{"compound": "chalcopyrite CuGaSe₂", "space_group": "I4̄2d", "method": "r²SCAN+D3(BJ)", "remark": "doubtful: it includes the strain energy of another functional's geometry", "energy of formation [eV per atom]": -0.56, "observed": "formation enthalpy -316.6 kJ/mol"}
{"compound": "In₆Te₂Se₃S", "space_group": "Cm", "system": "atomically thin sheet, 1-layer", "method": "r²SCAN+D3(BJ)", "energy of formation [eV per atom]": -0.54}
{"compound": "ordered Ta₀.₂₅Nb₀.₇₅", "space_group": "Fm3̄m", "system": "(110) face, 9.3-Å-thick slab", "method": "WC", "remark": "doubtful: it includes the strain energy of another functional's geometry", "surface energy [J/m²]": 2.35}
{"compound": "Ba2HfZrO6", "space_group": "P4/mmm", "system": "F substituting for O (next to 2 Zr), 1 in 18", "method": "r2SCAN", "remark": "doubtful: it includes the strain energy of another functional's geometry", "substitution energy [eV]": 1.09}
{"compound": "YTiGe", "space_group": "P4/nmm", "method": "PBEsol", "lattice constant a [Å]": 4.011, "lattice constant c [Å]": 7.584, "observed": "a = 4.034, c = 7.6 Å (powder X-ray diffraction)"}
{"compound": "GeBi2Se2Te2", "space_group": "R3m", "system": "sheet, 1 layer", "method": "LDA", "remark": "doubtful", "ionization potential [eV]": 6.02}
{"compound": "AgTlTe", "space_group": "Pnma", "system": "(010) face, 4.9-Å-thick slab", "method": "PBE", "mean distance to the nearest neighbour [Å]": 2.899, "distance between the film's outermost nuclei [Å]": 3.614, "shortest distance between two atoms [Å]": 2.734}
{"compound": "SrPtAs", "space_group": "P6₃/mmc", "system": "Ge substituting for As, 1/8 substitution", "method": "PBE", "density of states within about 0.4 eV of the Fermi level [states/eV per atom]": 0.527}
{"compound": "ordered W₀.₅Mo₀.₅O₃", "space_group": "Amm2", "system": "atomically thin sheet, 2-layer", "method": "revPBE", "remark": "doubtful", "work function [eV]": 7.79}
{"compound": "Fe₂O₃", "space_group": "R3̄c", "method": "PBE", "lattice constant a [Å]": 4.772, "lattice constant c [Å]": 13.31, "observed": "a = 5.035, c = 13.824 Å (hematite, powder XRD Rietveld)"}
{"compound": "BaPbTi2O6", "space_group": "P4mm", "system": "neutral Ti vacancy, 30-atom cell, from the pure elements", "method": "PBEsol", "defect formation energy [eV]": 12.59}
{"compound": "Cs2PdI2F4", "space_group": "C2/m", "system": "(100) surface, 8.8 Å film", "method": "PBE", "electron affinity [eV]": 4.93}
{"compound": "HfMoCN", "space_group": "P3m1", "method": "LDA", "elastic constant C13 [GPa]": 135.1, "elastic constant C33 [GPa]": 809.6, "elastic constant C44 [GPa]": 160.2}
{"compound": "Nb₂O₅", "space_group": "P2/m", "method": "optB86b-vdW", "calculated band gap [eV]": 1.52, "observed": "band gap 3.1 eV (monoclinic, powder, diffuse reflectance spectroscopy)"}
{"compound": "WTiMo₂Te₈", "space_group": "Cm", "system": "As substituting for Te (site 2 of 4), 1/16 substitution", "method": "rVV10", "density of states within about 0.4 eV of the Fermi level [states/eV per atom]": 0.419}
{"compound": "BeGeAs₂", "space_group": "R3m", "system": "Bi substituting for Ge, 1/7 substitution", "method": "PBE", "density of states within about 0.4 eV of the Fermi level [states/eV per atom]": 0.119}
{"compound": "YScN₂", "space_group": "P4/mmm", "method": "PBE", "volume [Å³ per atom]": 13.2}
{"compound": "Sb2SeTe2", "space_group": "P1", "system": "Cl substituting for Te (site 2 of 4), 1 in 12", "method": "PET-MAD-S 1.6 (machine-learned potential)", "remark": "doubtful: it includes the strain energy of another functional's geometry", "substitution energy [eV]": -0.75}
{"compound": "InBP₂", "space_group": "P3m1", "method": "LDA", "density of states within about 0.4 eV of the Fermi level [states/eV per atom]": 0.124}
{"compound": "rock-salt ZnO", "space_group": "Fm3̄m", "system": "(001) face, 10.7-Å-thick slab", "method": "PBEsol", "ionization potential [eV]": 5.16, "observed": "ZnO (P63mc): ionisation energy 7.92 eV"}
{"compound": "Cs2Pb2I3ClBr2", "space_group": "Fmmm", "method": "PBEsol", "mean distance from I to its 2 nearest neighbours [Å]": 3.132}
{"compound": "ordered GeS₀.₅Te₀.₅", "space_group": "Cm", "system": "(010) face, 8.0-Å-thick slab", "method": "LDA", "ionization potential [eV]": 5.03}
{"compound": "stishovite (SiO₂)", "space_group": "P4₂/mnm", "system": "(100) face, 8.4-Å-thick slab", "method": "PBEsol+D3(BJ)", "calculated smallest direct gap [eV]": 4.708, "observed": "bulk SiO2 (P42/mnm): optical gap 8.75 eV (single crystal, 290 K, optical absorption threshold)"}
{"compound": "ilmenite-type MgSnO3", "space_group": "R-3", "system": "(11-20) surface, 5.3 Å film", "method": "r²SCAN+D3(BJ)-ATM", "ionization potential [eV]": 7.11}
{"compound": "TiCo", "space_group": "Pm3̄m", "system": "(110) face, 8.3-Å-thick slab", "method": "r2SCAN", "remark": "doubtful", "density of states within about 0.2 eV of the Fermi level [states/eV per atom]": 0.563, "spin polarisation near the Fermi level [%]": 26.98, "largest spin moment on one atom [μB]": 1.204}
{"compound": "ordered Sn₀.₂₅Si₀.₇₅C", "space_group": "R3m", "system": "B substituting for C (site 1 of 2), -0.5% biaxial strain in the (111) plane (indexed on the ordered cell), 1 in 16", "method": "SCAN", "remark": "doubtful: the moment doesn't fit the electron count, so bands are partly filled on this k-mesh", "calculated widest gap near the Fermi level [eV]": 1.216, "calculated gap between filled and empty levels [eV]": 0.000}
{"compound": "D1a MoNi₄", "method": "PBE", "lattice constant a [Å]": 5.731, "lattice constant c [Å]": 3.558, "density [g/cm³]": 9.397, "mean distance to the nearest neighbour [Å]": 2.537, "shortest distance between two atoms [Å]": 2.535, "observed": "a = 5.724, c = 3.564 Å (tetragonal, X-ray diffraction)"}
{"compound": "orthorhombic PtSi", "method": "SCAN", "density of states within about 0.4 eV of the Fermi level [states/eV per atom]": 0.225}
{"compound": "Mg₂LaTe₃F", "space_group": "P6̄m2", "system": "neutral F vacancy, +1.6% biaxial epitaxial strain on (0001) (ordered-phase indexing), 28-atom simulation cell", "method": "PBEsol", "remark": "doubtful: the moment doesn't fit the electron count, so bands are partly filled on this k-mesh", "net spin moment of the cell [μB]": 0.799, "largest spin moment on one atom [μB]": 0.088}
{"compound": "TiPtSe₂Te₂", "space_group": "P3̄m1", "system": "Al substituting for Pt, 1/4 substitution", "method": "rev-vdW-DF2", "substitution energy [eV]": 0.01}
{"compound": "rhombohedral LaOF", "space_group": "R-3m", "system": "(0001) surface, 6.7 Å film", "method": "PBEsol+D3(BJ)", "electron affinity [eV]": 0.91}
{"compound": "CaCdF₄", "space_group": "Pmmn", "system": "(100) face, 5.8-Å-thick slab", "method": "PET-MAD-S 1.6 (machine-learned potential)", "surface energy [J/m²]": 0.78}